First-principles data

crystal  space group  case  method  cell volume per atom [Å³/atom]  expt.
β-silicon nitride  -  starting from the P63 structure  MACE-MPA-0 (machine-learned potential)  10.6  volume = 10.40 Å³/atom (295 K, diffraction)
CsBa2Br5  #140  -  PET-OMAD-S (machine-learned potential)  36.6  CsBa2Br5 (P21/c): volume = 37.36 Å³/atom (diffraction)
PbF2  Fm-3m  -  r²SCAN  17.3  volume = 17.38 Å³/atom (diffraction)
Mn7PbO12  #204  -  PBE+U  10.8  -